crystal	space group	system	theory	result	experiment
Bi5SbS4Te5	P3m1	Br substituting for S (site 1 of 4), 1 in 12	rVV10	lattice constant a 4.324 Å; unit cell dimension c 29.56 Å; mean dopant–neighbour distance over the 3 closest atoms 3.145 Å; relative change in volume per atom 1.480 %	-
Zr6AuBi2	P31m, trigonal	-	r2SCAN	lattice constant a 7.910 Å; unit cell dimension c 3.834 Å	-
Ba2IrAuGe	P4/nmm, tetragonal	-	PBEsol	lattice constant a 4.345 Å; unit cell dimension c 15.87 Å; density 8.165 g/cc; mean distance to the closest neighbouring atom 2.914 Å; separation of the closest pair of atoms 2.506 Å	-
zinc-blende ZnPo	-	-	r2SCAN	lattice constant a 6.325 Å	a = 6.309 Å (sphalerite, 298 K)
Cs4Cl3Br	Pm-3m, cubic	Se-on-Br substitution (Se_Br), substituted fraction x = 1/4	r2SCAN	lattice constant a 7.097 Å; mean dopant–neighbour distance over the 6 closest atoms 3.566 Å; relative change in volume per atom 0.193 %	-
MgCdZn3Te5	Imm2, orthorhombic	-	HSE06	lattice constant a 4.436 Å; b-axis lattice constant 4.440 Å; unit cell dimension c 31.63 Å; density 5.176 g/cc; mean distance to the closest neighbouring atom 2.711 Å; separation of the closest pair of atoms 2.674 Å	-
Cd5HgSe6	R3, rhombohedral	Sb-on-Se substitution (Sb_Se) (site 3 of 4), substituted fraction x = 1/12	r2SCAN	lattice constant a 7.527 Å; unit cell dimension c 21.60 Å; mean dopant–neighbour distance over the 4 closest atoms 2.763 Å; relative change in volume per atom 1.560 %	-
Chevrel phase CeMo6Se8	R-3	-	PBEsol	lattice constant a 9.307 Å; unit cell dimension c 11.86 Å	a = 9.49, c = 11.98 Å (rhombohedral, hexagonal axes)
FeCoPd6	P4/mmm, tetragonal	Ni-on-Co substitution (Ni_Co), substituted fraction x = 1/4	r2SCAN	lattice constant a 3.853 Å; unit cell dimension c 7.722 Å; mean dopant–neighbour distance over the 12 closest atoms 2.730 Å; relative change in volume per atom -0.258 %	-
Hf2TiPd4As4	P1, triclinic	Lu-on-Hf substitution (Lu_Hf) (15-fold site), substituted fraction x = 1/6	r2SCAN	lattice constant a 3.868 Å; b-axis lattice constant 6.509 Å; unit cell dimension c 7.678 Å; mean dopant–neighbour distance over the 15 closest atoms 3.085 Å; relative change in volume per atom 0.662 %	-
KScTi2O6	C2/c	Cd substituting for Sc, 1 in 4	r2SCAN	lattice constant a 9.322 Å; b-axis lattice constant 11.67 Å; unit cell dimension c 6.412 Å; mean dopant–neighbour distance over the 4 closest atoms 2.133 Å; relative change in volume per atom 0.875 %	-
Tl2PbHfSe4	C2/c, monoclinic	-	r2SCAN	lattice constant a 16.08 Å; b-axis lattice constant 8.553 Å; unit cell dimension c 7.056 Å	a = 15.948, b = 8.472, c = 6.973 Å (on the paper's own axes)
Ir2CoGa4	R-3m, rhombohedral	Rh-on-Ir substitution (Rh_Ir), substituted fraction x = 1/8	r2SCAN	lattice constant a 4.182 Å; unit cell dimension c 20.08 Å; mean dopant–neighbour distance over the 11 closest atoms 2.636 Å; relative change in volume per atom -0.214 %	-
Sc3AsS2	C2/m, monoclinic	-	r2SCAN	lattice constant a 6.501 Å; b-axis lattice constant 11.23 Å; unit cell dimension c 3.754 Å; density 4.065 g/cc; mean distance to the closest neighbouring atom 2.642 Å; mean nearest-neighbour (NN) distance of sulfur for a coordination number of 6 2.647 Å	-
HfPtPb	-	(110) thin film, thickness t ≈ 11 Å	PBEsol	lattice constant a 4.526 Å; b-axis lattice constant 6.400 Å; mean distance to the closest neighbouring atom 2.729 Å; geometric thickness (center to center of the outermost atoms) 9.885 Å	-
Mn2Fe5Co	R3m	-	PBEsol	lattice constant a 2.417 Å; unit cell dimension c 47.38 Å; density 9.315 g/cc; mean distance to the closest neighbouring atom 2.397 Å; separation of the closest pair of atoms 2.384 Å	-
Na2TiGeO5	P4/nmm, tetragonal	-	r2SCAN	lattice constant a 6.643 Å; unit cell dimension c 5.139 Å	a = 6.67, c = 5.16 Å (single crystal, X-ray diffraction)
CsPbInCl6	P312, trigonal	Al-on-Pb substitution (Al_Pb), substituted fraction x = 1/6	PBEsol	lattice constant a 7.003 Å; unit cell dimension c 7.419 Å; mean dopant–neighbour distance over the 6 closest atoms 2.332 Å; relative change in volume per atom -3.191 %	-
Hf6TiN7	R-3m, rhombohedral	Zr-on-Hf substitution (Zr_Hf) (site 1 of 3), with 5.56% zirconium	r2SCAN	lattice constant a 3.181 Å; unit cell dimension c 54.34 Å; mean dopant–neighbour distance over the 6 closest atoms 2.282 Å; relative change in volume per atom 0.201 %	-
Sr3SbBr3	Pm-3m	-	r2SCAN	lattice constant a 6.435 Å	-
HfWNbC3	P3m1, trigonal	-	r2SCAN	lattice constant a 3.177 Å; unit cell dimension c 7.740 Å	-
Mo3Cr	Pm-3n, cubic	-	r2SCAN	lattice constant a 4.908 Å	-
MgHg2ZnS4	R3m, rhombohedral	In-on-Zn substitution (In_Zn), substituted fraction x = 1/4	r2SCAN	lattice constant a 4.091 Å; unit cell dimension c 39.92 Å; mean dopant–neighbour distance over the 4 closest atoms 2.559 Å; relative change in volume per atom 2.781 %	-
CuCd2InS4	I-42m, tetragonal	-	PBEsol	lattice constant a 5.633 Å; unit cell dimension c 11.41 Å; density 4.873 g/cc; mean distance to the closest neighbouring atom 2.374 Å; mean nearest-neighbour (NN) distance of cadmium for a coordination number of 4 2.516 Å	-
Sr2SnO4	Cmce	-	PBEsol	lattice constant a 5.709 Å; b-axis lattice constant 12.40 Å; unit cell dimension c 5.836 Å	-
Co2AgCu2	R3m, rhombohedral	Ni-on-Cu substitution (Ni_Cu) (next to 6 Co and 6 Cu), substituted fraction x = 1/14	r2SCAN	lattice constant a 2.590 Å; unit cell dimension c 32.50 Å; mean dopant–neighbour distance over the 12 closest atoms 2.551 Å; relative change in volume per atom -0.312 %	-
Zr4Zn2S	C2/m, monoclinic	-	r2SCAN	lattice constant a 10.92 Å; b-axis lattice constant 3.766 Å; unit cell dimension c 7.943 Å; density 6.449 g/cc; mean distance to the closest neighbouring atom 2.507 Å; lattice angle β of the conventional cell 123.7 degrees	-
Pd9CuSn2	P4/mmm, tetragonal	In-on-Pd substitution (In_Pd) (site 1 of 4), substituted fraction x = 1/18	r2SCAN	lattice constant a 4.021 Å; unit cell dimension c 11.57 Å; mean dopant–neighbour distance over the 12 closest atoms 2.767 Å; relative change in volume per atom 1.137 %	-
Ti8O15	P-1, triclinic	N-on-O substitution (N_O) (site 14 of 15), substituted fraction x = 1/30	r2SCAN	lattice constant a 5.531 Å; b-axis lattice constant 7.116 Å; unit cell dimension c 13.39 Å; mean dopant–neighbour distance over the 3 closest atoms 1.901 Å; relative change in volume per atom -0.070 %	-
YSiTe3	P-31m	Cl substituting for Te, 1 in 18	r²SCAN+D3(BJ)	lattice constant a 7.250 Å; unit cell dimension c 7.237 Å; mean nearest-neighbor distance d_NN of the dopant site 2.671 Å; relative change in volume per atom -1.228 %	-
LaZr4Se8	R-3m	Ti substituting for Zr (site 2 of 2), 1 in 16	r2SCAN	lattice constant a 7.575 Å; unit cell dimension c 21.28 Å; mean dopant–neighbour distance over the 6 closest atoms 2.638 Å; relative change in volume per atom -0.340 %	-
MgB4	Pnma, orthorhombic	-	PBEsol	lattice constant a 5.435 Å; b-axis lattice constant 4.380 Å; unit cell dimension c 7.421 Å	a = 5.464, b = 4.428, c = 7.472 Å (diffraction, on the paper's own axes)